First-principles data

crystal  symmetry  system  lab value  method  remark  result
KAlSb₄(101) surface  Pnma, #62  -  -  r²SCAN+rVV10  perhaps lowered by a distortion  surface energy 0.56 J/m2
Mg₅Al₁₆O₃  I4mm, #107  -  -  r²SCAN  -  bulk modulus 74 GPa
Ga₃AlN₄  Pmn2₁, #31  temperature: 300  -  HSE  -  lattice thermal conductivity along c at 300 K by the Boltzmann equation in HSE06 138.46 W/(m K)
β-manganese monoselenide  -  -  volume = 24.64 Å³/atom (diffraction)  r²SCAN, at 300 K with vibrations  -  volume at 300 K with vibrations by r2SCAN 25.01 Å³ per atom
RbPrZnS₃  Pnma, #62  -  -  HSE  4f levels left out  computed band gap 3.12 eV
6H-carborundum(112̄0) surface  -  -  SiC (phase not stated): ionisation energy = 6.5 eV (approximate value)  r²SCAN  -  ionization potential 5.59 eV
BeGaBO₄  I4̄, #82  -  -  r²SCAN  -  computed least direct gap 5.52 eV
Nb3W  Immm  -  -  r²SCAN  -  density 11.03 g/cm³; energy above competing phases 9 meV/atom; cohesive energy 6.84 eV/atom; states at Fermi level 1.03 per eV per atom